DFT results

* C4H5NO4Te (P-1): LDA (remark: doubtful) mean electron effective mass 1.90 electron masses
* Hf13Ba2O22 (Cmce): r2SCAN density of states within about 0.4 eV of the Fermi level 0.273 states/eV per atom
* Zn4AuAgZr2 (Amm2): MACE-MPA-0 (machine-learned potential) (remark: without LO-TO splitting) highest zone-center phonon frequency 188 cm⁻¹
* Ir6CrV (P4/mmm): SevenNet-l3i5 (machine-learned potential) (remark: without LO-TO splitting) highest zone-center phonon frequency 253 cm⁻¹
* Bi3In4PS4 (Cm): PET-OMAD-S (machine-learned potential) volume 27 Å³ per atom
* copper gallium oxide (Pna2_1), (010) biaxial strain, ε = -0.8%: HSE06 lattice constant a 5.380 Å, lattice constant b 6.649 Å, lattice constant c 5.327 Å, density 5.761 g/cm³, mean distance to the nearest neighbour 1.891 Å, shortest distance from Cu to its first shell of neighbours 2.036 Å [experiment: CuGaO2 (Pna21): a = 5.46, b = 6.61, c = 5.274 Å (293 K, diffraction, on the paper's own axes); unstrained CuGaO2 (R-3m): density 6.034 g/cm³ (X-ray)]
* ordered Mg0.75Zn0.25Se0.75Te0.25 (Pm): HISS calculated smallest direct gap 3.263 eV
* α-molybdenum diboride, (11-20) biaxial strain, ε = -3%: r2SCAN-L volume 8 Å³ per atom [experiment: unstrained MoB2 (P6/mmm): volume 8.14 Å³/atom (diffraction)]
* Al4IrNiLu2 (Amm2), (010) biaxial strain, ε = -1.5%: MACE-MPA-0 (machine-learned potential) energy relative to the unstrained cell 3.598 meV/atom, mean in-plane stress, positive in tension -2.268 GPa
* zirconium ditelluride (P6_3mc), +3.6% [11-20] uniaxial strain: r2SCAN+rVV10 density of states within about 0.2 eV of the Fermi level 0.224 states/eV per atom
* MgBaAsF (P4/nmm): GW (G0W0@r2SCAN) calculated smallest direct gap 2.637 eV
* UGeS (I4/mmm): HSE06 calculated band gap 0.0 eV
* PbZn2SnS4 (Pmmm): PET-MAD-S 1.6 (machine-learned potential) lowest optical phonon at the zone centre (negative if imaginary) -139.9 cm⁻¹
* ordered Ge2.5Si1.5C3 (Cm), (001) biaxial strain, ε = -1%: PBEsol density of states within about 0.4 eV of the Fermi level 0.110 states/eV per atom, energy relative to the unstrained cell 2.677 meV/atom, mean in-plane stress, positive in tension -2.993 GPa
* SnRaLiNaSe4 (I-4), (001) biaxial strain, ε = -2.4%: HSE06 onset of strong absorption (10 per μm) 3.613 eV, reflectance at 589 nm 16.36 %, refractive index at 589 nm 2.358, extinction coefficient at 589 nm 0.000, refractive index at 193 nm 2.383, extinction coefficient at 193 nm 1.610
* Nb2Ni3Si4 (P-3m1): MACE-MPA-0 (machine-learned potential) bulk modulus 169 GPa
* Ru3Ti2Zr2N7 (R3m): r2SCAN+SOC density of states within about 0.4 eV of the Fermi level 0.282 states/eV per atom
* BiLiK2 (Cmcm): r2SCAN calculated smallest direct gap 0.956 eV
* HfCaN2 (P4/nmm): PBEsol volume 15 Å³ per atom
* PdPtBa4 (C2/m): HSE06 volume 47 Å³ per atom
* RuTiBa4O8 (Cmmm), -1% [010] uniaxial strain: v2-sregTM calculated band gap 0.2 eV
* InV2O6 (C2/m): r2SCAN net magnetic moment 0.1 μB per atom
* Au2CaSe2 (P-3m1): r2SCAN formation energy -0.7 eV per atom
* PbAuLa (P6_3mc), sheared by +0.75% between the [1-100] and [0001] axes: PBEsol energy relative to the unstrained cell 0.201 meV/atom, shear stress 0.326 GPa
* Al5Ni3IrRu (P4mm): PET-OMat-S (machine-learned potential) shear modulus (Hill average) 93.05 GPa, Young's modulus (Hill average) 237.7 GPa, elastic constant C11 268.2 GPa, elastic constant C12 129.1 GPa, elastic constant C13 135.6 GPa, elastic constant C33 265.5 GPa
* Pt2NiCu (P-1): HSE06 (remark: doubtful) formation energy -0.2 eV per atom
* C14H10Br4FeS9 (P-1), P = 2 GPa: PET-OMat-S+D3(BJ) (machine-learned potential) volume 14 Å³ per atom [experiment: C14H10Br4FeS9 (P-1) at ambient pressure: volume 16.32 Å³/atom (296 K, diffraction)]
* Co2SbAsO6 (Cmcm): PBE+U largest spin moment on one atom 2.720 μB
* Zr3AlN (Cmcm), -1.5% uniaxial strain along [001]: r2SCAN+D3(BJ) volume 17 Å³ per atom
* RuBaPF (P4/nmm): HSE06 calculated band gap 0.0 eV
* praseodymium oxyselenide (P-3m1), lattice parameters set to Pr2O2S values: WC net magnetic moment 0.8 μB per atom
* AuAl3O6 (P-1), P = 4 GPa: SCAN0 calculated smallest direct gap 4.755 eV